HSE06 run on LaAlH6 [R-3m] finished: V/N = 10 Å3/atom
PBE run on DyPtIn [P-62m] finished: V/N = 22 Å3/atom [experimental value: volume 21.29 Å³/atom (diffraction)]
PBE run on HfCrGe [P-62m] finished: V/N = 16 Å3/atom
r²SCAN run on Eu4N2HCl [R-3m] finished: V/N = 19 Å3/atom
PBE run on TmIn [Pm-3m] finished: V/N = 26 Å3/atom [experimental value: volume 26.14 Å³/atom (diffraction)]
r²SCAN run on RhSn2 [Cmce] finished: V/N = 20 Å3/atom [experimental value: RhSn2 (I4/mcm): volume 19.37 Å³/atom (diffraction)]
r2SCAN+D4 run on AsF5 [P6_3/mmc] finished: V/N = 14 Å3/atom [experimental value: volume 15.42 Å³/atom (diffraction)]
r2SCAN+U run on Cu4Mn3O8 [I4/mmm] finished: V/N = 13 Å3/atom
r2SCAN+U+rVV10 run on LiCoWCl6 [P321] finished: V/N = 21 Å3/atom
r²SCAN run on Na3Mn2S4 [C2/c] finished: V/N = 21 Å3/atom
r2SCAN+rVV10 run on SrHf2O4F2 [Pbcn] finished: V/N = 14 Å3/atom
r2SCAN+rVV10 run on FrCsTe [F-43m] finished: V/N = 59 Å3/atom
r²SCAN run on KMgBe3F9 [R3] finished: V/N = 14 Å3/atom
PBE run on Rh2As [Fm-3m] finished: V/N = 16 Å3/atom
r²SCAN run on Mn3NbO6 [P1] finished: V/N = 11 Å3/atom
r²SCAN run on BeB2O4 [I-4], no spin finished: V/N = 7 Å3/atom